Calculated properties

1. A15 triniobium aluminide (space group Pm-3n, No. 223): r2SCAN ΔEf -0.23 eV/atom [expt.: formation enthalpy = -77 kJ/mol (powder, 298 K, Knudsen effusion vapour pressure)]
2. gadolinium indate (space group Pnma, No. 62): r2SCAN ΔEf -2.76 eV/atom
3. Hf4S10Sn (space group C2/m, No. 12), sheet, 1-layer slab: rev-vdW-DF2 ΔEf -1.39 eV/atom
4. Cu3SbTe4 (space group I-42m, No. 121): PET-OMAD-S (machine-learned potential) ΔEf 0.00 eV/atom
5. Cl2PtTe (space group P-1, No. 2), sheet, 1-layer slab: rev-vdW-DF2 (remark: doubtful: it includes the strain energy of another functional's geometry) ΔEf -0.45 eV/atom
6. tin dioxide (space group Fd-3m, No. 227): HSE06 ΔEf -1.49 eV/atom [expt.: SnO2 (rutile, P42/mnm): formation enthalpy = -138.8 kcal/mol]
7. Sc4SnSe2S (space group Imma): r2SCAN ΔEf -1.58 eV/atom
8. MnPd2Pt2Zn3 (space group Pmmm): r2SCAN+rVV10 ΔEf -0.62 eV/atom
9. C7Cr8P (space group C2, No. 5): r2SCAN ΔEf 0.44 eV/atom
10. BiSbTe3 (space group Pmn21, No. 31): TM (remark: doubtful: it includes the strain energy of another functional's geometry) ΔEf -0.16 eV/atom
11. ordered Hf2Ta0.5Nb0.5Se3Te3 (space group P1, No. 1): HSE06+D3(BJ) (remark: doubtful: it includes the strain energy of another functional's geometry) ΔEf -1.00 eV/atom
12. Hf4N2O3 (space group C2/m, No. 12): PBEsol ΔEf -2.51 eV/atom